DFT results

PBE+D3(BJ) gives a (100) slab of GaAl4P5 (No. 44) (7.8 Å film) an ionization energy of 5.70 eV.
PET-OMat-S (machine-learned potential) gives RhCo (P-6m2) (remark: without LO-TO splitting) a top optical phonon of 256 cm-1.
r2SCAN gives a (111) slab of potassium telluride (No. 225) (19.0 Å film) a surface energy of 0.16 J/m2.
r2SCAN gives substitutional N (N(Ge)) in 2H-germanium (under -2% of biaxial strain in the (0001) plane, 25% N) a calculated gap between filled and empty levels of 0.000 eV.
LAK gives a neutral O vacancy (V(O)) (site 1 of 4) in Sn3GeO8 (No. 10) (24-atom cell, from the pure elements) (remark: doubtful: it includes the strain energy of another functional's geometry) a defect formation energy of 4.87 eV.
GLLB-SC predicts that a (001) slab of zinc tungstate (No. 13) (7.4 Å film) has a calculated band gap of 3.73 eV.
PBEsol gives a (001) thin film of iron (about 13 Å thick, with Mo for the outermost Fe) a work function of 4.77 eV.
PBEsol gives the (010) surface of TaNbAsP (Imm2) (3.4 Å film) (remark: doubtful) a work function of 4.94 eV.
PBE predicts that a Cu dopant on a Cd site (Cu(Cd)) in CdSiN2 (No. 160) (1 in 7) has a net spin moment of the cell of 1.074 μB and a largest spin moment on one atom of 0.350 μB.
AM05 predicts that a Si dopant on an Al site (Si(Al)) in RhAl2 (No. 225) (1 in 16) has a density of states within about 0.4 eV of the Fermi level of 0.425 states/eV per atom.
As measured, Zr3GeO8 (I-42m) has a = 5.005, c = 10.452 Å (diffraction). PBE gives Zr3GeO8 (No. 121) a lattice constant a of 5.039 Å and a lattice constant c of 10.56 Å.
PBE+D3(BJ) gives In substituting for Zr in ZrSnSe4 (P-3m1) (25% In) a calculated gap between filled and empty levels of 0.000 eV.
PET-OMat-S (machine-learned potential) predicts that a (11-20) slab of MgPbSSe (No. 160) (4.0 Å film) has a surface energy of 0.18 J/m2.
PBE+D3(BJ) predicts that a two-dimensional (2D) nanosheet of NbSTe (No. 160) (2 layers) has a density of states within about 0.2 eV of the Fermi level of 1.089 states/eV per atom.
PBEsol predicts that BGaAlP3 (Imm2) has a lattice constant a of 3.583 Å, a lattice constant b of 3.601 Å, a lattice constant c of 15.90 Å, a density of 3.245 g/cm³, a mean distance to the nearest neighbour of 2.193 Å and a shortest distance between two atoms of 2.080 Å.
PBE predicts that a (001) slab of NbPS (No. 71) (17.8 Å film) has a work function of 5.20 eV.
LDA predicts that a (11-20) slab of lithium gallium selenide (No. 160) (4.1 Å film) has an electron affinity of 4.03 eV.
rSCAN gives neutral Li at an interstitial site (Li(i)) in GeSi3O8 (No. 65) (24-atom cell, from the pure elements) (remark: doubtful: it includes the strain energy of another functional's geometry) a defect formation energy of 3.00 eV.
LDA predicts that a neutral Zr vacancy (site 2 of 2) in HfZr3O8 (Amm2) (24-atom cell, from the pure elements) (remark: doubtful: it includes the strain energy of another functional's geometry) has a defect formation energy of 17.59 eV.
r2SCAN gives a neutral O vacancy (V(O)) (site 2 of 3) in BIBO (bismuth triborate) (30-atom cell) a largest shift of a host atom of 0.564 Å.
r²SCAN+D3(BJ) gives an I dopant on a S site (I(S)) (site 3 of 4) in InGa3S4 (No. 156) (1 in 16) a substitution energy of 1.70 eV.
LDA gives a neutral O vacancy (V(O)) (site 2 of 3) in ε-molybdenum trioxide (32-atom cell) a net spin moment of the cell of 0.019 μB and a largest spin moment on one atom of 0.006 μB.
PBE predicts that a (100) slab of YTeF (No. 129) (10.1 Å film) has an ionization energy of 4.38 eV.
r2SCAN predicts that In8AlGa3P12 (P1) (remark: doubtful: it includes the strain energy of another functional's geometry) has an energy of formation of -0.42 eV/atom.
RPBE predicts that Ti3AlO6 (No. 146) has a calculated band gap of 0.00 eV.
r2SCAN gives a (100) slab of thorium diantimonide (No. 129) (10.9 Å film) a density of states within about 0.2 eV of the Fermi level of 0.483 states/eV per atom.
PET-OMAD-S (machine-learned potential) predicts that TaNbC2 (No. 187) has a lowest optical phonon at the zone centre (negative if imaginary) of 173.6 cm⁻¹.
PBE gives zirconium disilicide (No. 70) a density of states within about 0.4 eV of the Fermi level of 0.352 states/eV per atom.
PBEsol gives a (11-20) slab of Cd2Zn3S5 (No. 160) (5.9 Å film) an electron affinity of 3.85 eV.
PBEsol predicts that a neutral Zn-on-Cd antisite defect (Zn(Cd)) in ZnCdTi2O6 (No. 146) (40-atom cell, from the pure elements) has a defect formation energy of -0.47 eV.
LDA gives an As dopant on a Sb site (As(Sb)) (4-fold site) in molybdenum antimonide (No. 229) (7.14% As) (remark: doubtful) a density of states within about 0.4 eV of the Fermi level of 0.727 states/eV per atom.
SCAN gives a neutral N-on-B antisite in a sheet of BN (32-atom cell) an electron affinity of 0.94 eV.